## Zn2CuIr (P4/mmm, no. 123)
r2SCAN meta-GGA results
unscreened intraband plasma energy: 5.55 eV
lowest principal unscreened plasma frequency: 5.03 eV
lowest plasmon energy: 15.41 eV
−ε′/ε″ (633 nm): 0.02
absorptance averaged over the solar spectrum in the opaque limit: 40 %
luminous transmittance T_lum for a 10 nm thin film: 30 %

## PdY2As2 (P6_3mc, no. 186)
r2SCAN meta-GGA results
remark: metallic, and in good metals electrons carry most of the heat
bulk modulus divided by modulus of rigidity: 2.13
longitudinal acoustic velocity: 4.82 km s⁻¹
transverse acoustic velocity: 2.59 km s⁻¹
Debye sound velocity vD: 2.89 km s⁻¹
θ_Debye: 307 K
κ_min: 0.71 W/(m·K)

## Ag4Sc3Ca (P4/mmm, no. 123)
r2SCAN meta-GGA results
unscreened intraband plasma energy: 4.94 eV
lowest plasmon energy: 11.10 eV
−ε′/ε″ (633 nm): 0.37
absorptance averaged over the solar spectrum in the opaque limit: 39 %
luminous transmittance T_lum for a 10 nm thin film: 48 %
bandwidth of hyperbolic dispersion: 0.00 eV

## TiSrCsBr6 (P1, no. 1)
HSE06 hybrid DFT results
calculated direct gap Eg^dir: 2.66 eV

## In2Eu3P4 (Pnnm, no. 58)
r2SCAN+rVV10 results
magnetic moment: 2.3 μ_B/atom

## OsHgNaO4 (Cmcm, no. 63)
r2SCAN+rVV10 results
mh* along c: 13 m_0

## TlNa6Sb4 (C2/c, no. 15)
r2SCAN+rVV10 results
average atomic basin volume of sodium from Bader analysis: 11.2 Å3
average atomic basin volume of thallium from Bader analysis: 31.1 Å3
average atomic basin volume of antimony from Bader analysis: 54.1 Å3

## BiSc4S2 (Cmcm, no. 63)
r2SCAN meta-GGA results
λ_dip (reflectance): 440 nm
R_min at the reflectivity dip: 32 %

## Hf7B4C4 (Immm, no. 71)
r2SCAN meta-GGA results
mean imaginary dielectric constant ε₂ due to interband transitions at wavelengths of 800 to 2500 nm: 19

## Sc6GeSi2S3 (C2/m)
r2SCAN meta-GGA results
perceptual lightness L*: 72
CIELAB a* (+ red, − green): -1
b* (CIELAB color): 6
chroma (C*ab): 6

## C14H15NO5S (Cc, no. 9)
r2SCAN+rVV10 results
calculated direct gap Eg^dir: 2.93 eV

## Be2Ta3 (P4/mbm, no. 127)
r2SCAN meta-GGA results
average atomic basin volume of tantalum from Bader analysis: 17.5 Å3
average atomic basin volume of beryllium from Bader analysis: 7.5 Å3

## V3W2Mo (Cmmm)
r2SCAN meta-GGA results
λ_dip (reflectance): 400 nm
R_min at the reflectivity dip: 50 %

## In3Ni2Ti3 (P-62m, no. 189)
r2SCAN meta-GGA results
volume dependence of the magnetic moment, ∂ln m/∂ln V: 2.27
bulk modulus (K): 123 GPa

## Ta3GeB (Cmcm, no. 63)
r2SCAN meta-GGA results
distance between the nearest tantalum and boron atoms: 2.19 Å
distance between the nearest tantalum and germanium atoms: 2.63 Å

## CuCsPSe3 (P2_1/c, no. 14)
HSE06 hybrid DFT results
calculated band gap: 2.3 eV
measured: band gap = 2.44 eV (powder, 295 K, diffuse reflectance)